Computed values

As measured, Ni3Fe (Pm-3m) has an ordered moment of 2.97 μB (for Fe, neutron diffraction). r2SCAN+rVV10 gives awaruite (Ni₃Fe) a density of states within about 0.2 eV of the Fermi energy of 0.575 states/eV per atom, an average vF of 3.896 10⁵ m/s, a spin polarization near EF of -57.74 % and a maximum local spin moment of 3.105 Bohr magnetons.

SevenNet-0 (machine-learned potential) predicts that Cr4CN3 (Cmmm) (remark: doubtful: it relaxed to a cell whose proportions differ from the given one's by over 8%) has a V/N of 8.7 Å^3/atom.

GGA-PBE predicts that Sr₂ScTaO₆ (P4/mmm) (remark: doubtful) has a directionally averaged hole effective mass (harmonic mean) of 1.491 m0.

GGA-PBEsol gives GeSi2O6 (C222) (+1.6% biaxial strain in the (001) plane) a strain energy per atom of 2.586 meV atom⁻¹ and a half-trace of the in-plane stress tensor (compression negative) of 1.862 GPa.

MACE-MPA-0 (machine-learned potential) predicts that SnHg3Se2Te2 (C2/m) has a V/N of 29.2 Å^3/atom.

GFN1-xTB (tight binding) gives SnGe₃C₄ (R3̄m) a computed band gap of 0.57 eV.

GFN1-xTB (tight binding) gives TaSi7C8 (R3m) (+2.4% uniaxial strain along [0001], other dimensions held) (remark: doubtful: the average over energy may be far from the value at the Fermi level itself, and can even change the other way) a density of states within about 0.4 eV of the Fermi energy of 0.158 states/eV per atom.

mBJ gives LiSbZr₂O₆ (P4/mmm) (remark: doubtful) a directionally averaged hole effective mass (harmonic mean) of 1.928 m0.

WC gives GeSi₃O₈ (Cmmm) a computed band gap of 3.48 eV.

GGA-PBEsol predicts that K2NiF4-type Ba2RuO4 (I4/mmm) (+2% uniaxial strain along [100], other dimensions held) has a density of states within about 0.2 eV of the Fermi energy of 0.599 states/eV per atom, a strain energy per atom of 3.145 meV atom⁻¹ and a uniaxial stress (tension positive) of 3.707 GPa.

GGA-PBE predicts that Mg₂CdZnO₄ (Pm) (-0.8% equibiaxial strain in (001)) has a strain energy per atom of 0.885 meV atom⁻¹ and a half-trace of the in-plane stress tensor (compression negative) of -1.196 GPa.

GGA-PBE predicts that ZnSiN2 (P3m1) (at 6 GPa) has a lowest zone-center optical phonon frequency (negative if imaginary) of 160.3 cm^-1.

GFN1-xTB (tight binding) predicts that ZrTi₃O₈ (C222) (under +1.2% shear between [100] and [010]) (remark: doubtful: the cells may differ in a second way, such as a distortion that only some of them made, so their differences needn't come from the stated change) has a directionally averaged hole effective mass (harmonic mean) of 3.651 m0, a strain energy per atom of -0.755 meV atom⁻¹ and a τ_shear of -0.026 GPa.

PET-OMAD-S (machine-learned potential) predicts that AgY₂Ge₂ (P4/mbm) (-1% equibiaxial strain in (100)) has a V/N of 20.8 Å^3/atom.

PET-OMAD-S (machine-learned potential) predicts that TaNbAsP (Cm) has a bulk elastic modulus of 177 GPa.

GGA-PBE predicts that RuNi₂Cd (Fm3̄m) has a net magnetic moment μ of 0.60 μ_B/atom.

GW (G0W0 from PBEsol) gives ScTlS₂ (P6₃/mmc) a computed smallest direct gap of 2.922 eV.

GGA-PBE gives a 2D sheet of HfWTe₂Se₂ (remark: doubtful) a work function Φ of 4.84 eV.

GGA-PBEsol gives Sc₃BSn (Pm3̄m) (uniaxial ε_[111] = +2%, ε⊥ = 0) (remark: without LO-TO splitting) a top zone-centre optical mode of 478 cm^-1.

MACE-MPA-0+D3(BJ) (machine-learned potential) predicts that CSi₃O₈ (C2) has a lowest zone-center optical phonon frequency (negative if imaginary) of 74.25 cm^-1.

GGA-PBEsol predicts that InGa2Al2As5 (I-4m2) (+3% biaxial strain in the (001) plane, other dimensions held) has a computed band gap of 0.23 eV.

MACE-MPA-0 (machine-learned potential) gives CaCdAsCl (P-6m2) a formation energy per atom of -1.14 eV atom⁻¹.

MACE-MPA-0 (machine-learned potential) gives La2RuAl8 (P4/mmm) (remark: without LO-TO splitting) a top zone-centre optical mode of 348 cm^-1.

PBEsol+D3(BJ) gives hcp Cd a density of states within about 0.2 eV of the Fermi energy of 0.201 states/eV per atom and an average vF of 14.14 10⁵ m/s.